Within PET-MAD-S 1.6 (machine-learned potential), MgPtZn (#74) is found to have a volume per atom of 16.1 Å³/atom.
ordered GeTe₀.₅Se₀.₅ (#6) was studied in optB88-vdW, where its volume per atom equals 26.5 Å³/atom.
Within DFT-LDA, 3R-NbSe₂ is found to have a volume per atom of 20.5 Å³/atom. In experiments on it, the volume is 21.62 Å³/atom (diffraction).
Within DFT (PBE), InSn (P4/mmm) is found to have a volume per atom of 27.8 Å³/atom.
Within DFT-LDA, SnCSi₆ (#111) is found to have a volume per atom of 18.1 Å³/atom.
CsScCl₃ (#221) was studied in SCAN, where its volume per atom equals 27.0 Å³/atom. As measured, CsScCl3 (P63/mmc) has a volume of 28.28 Å³/atom (diffraction).
ordered In₀.₅Ga₀.₅Se₀.₇₅Te₀.₁₂₅S₀.₁₂₅ (#38) was studied in DFT (PBEsol), where its volume per atom equals 24.8 Å³/atom.
ordered Sb₂SeS₀.₅Te₁.₅ (#12) was studied in SevenNet-l3i5 (machine-learned potential), where its volume per atom equals 31.3 Å³/atom.
GaScAlBN₄ (#39) was studied in MACE-MPA-0 (machine-learned potential), where its volume per atom equals 10.2 Å³/atom.
Ga2NP (P3m1) was studied in DFT (PBE), where its volume per atom equals 16.1 Å³/atom.
ordered Zn₀.₂₅Cd₀.₇₅Te₀.₅Se₀.₅ (#42) was studied in DFT (PBE), where its volume per atom equals 31.2 Å³/atom.
Within PET-OMat-S (machine-learned potential), RbAu₄In₂ (#140) is found to have a volume per atom of 24.7 Å³/atom. Measurements on it find a volume of 23.06 Å³/atom (293 K, diffraction).
Within DFT (PBE), GeSi₂ (#12) is found to have a volume per atom of 21.5 Å³/atom.
Within DFT-LDA, ordered SnS₁.₅Se₀.₅ (#166) is found to have a volume per atom of 23.2 Å³/atom.
ordered Sn₀.₂₅Si₀.₂₅Ge₀.₅ (#8) was studied in GFN1-xTB (tight binding), where its volume per atom equals 25.3 Å³/atom.
Within DFT (PBEsol), VCrAs₂ (#26) is found to have a volume per atom of 14.1 Å³/atom.
Within EAM (force field), Pt₂Cu₃ (#166) is found to have a volume per atom of 13.1 Å³/atom.
Within DFT (PBE), SnGeSb2 (P-3m1) is found to have a volume per atom of 27.4 Å³/atom.
Pb₃SiGe₄ (#215) was studied in r2SCAN meta-GGA, where its volume per atom equals 28.9 Å³/atom.
Within DFT (PBEsol), CdHfO3 (Cm) is found to have a volume per atom of 12.3 Å³/atom.
ordered Hf₀.₅Ti₀.₅VO₄ (#6) was studied in DFT (PBEsol), where its volume per atom equals 16.6 Å³/atom.
Si₂GeN₄ (#11) was studied in MACE-MPA-0+D3(BJ) (machine-learned potential), where its volume per atom equals 11.1 Å³/atom.
Rb₂PdC₂ (#164) was studied in DFT (PBE), where its volume per atom equals 27.6 Å³/atom. When it is measured, the volume is 26.30 Å³/atom (diffraction).
CaWO4 (I41/amd) was studied in DFT (PBE), where its volume per atom equals 15.6 Å³/atom. In experiments on CaWO4 (I41/a), the volume is 13.02 Å³/atom (298 K, diffraction).
TaWSe₄ (#12) was studied in PBE+D3(BJ), where its volume per atom equals 20.5 Å³/atom.
Cs₂PbSnI₅Br (#47) was studied in SevenNet-l3i5 (machine-learned potential), where its volume per atom equals 49.5 Å³/atom.
Within MACE-MPA-0 (machine-learned potential), ordered Cs₀.₅Rb₀.₅TlBr₀.₅Cl₂.₅ (#44) is found to have a volume per atom of 37.7 Å³/atom.
Within PBE+D3(BJ), ordered HfSe₀.₂₅S₀.₇₅Te (#156) is found to have a volume per atom of 25.5 Å³/atom.
ordered Na₀.₅Li₀.₅H (#123) was studied in PBE+D3(BJ), where its volume per atom equals 10.6 Å³/atom.
tetragonal BaNi2As2 (I4/mmm) was studied in PET-OMat-S (machine-learned potential), where its volume per atom equals 20.3 Å³/atom.
Within PET-OMat-S (machine-learned potential), ordered Ga₀.₈Al₀.₂P₀.₄As₀.₆ (#160) is found to have a volume per atom of 22.6 Å³/atom.
Within r2SCAN+D3(BJ), NbZrS2Te2 (P2/m) is found to have a volume per atom of 24.6 Å³/atom.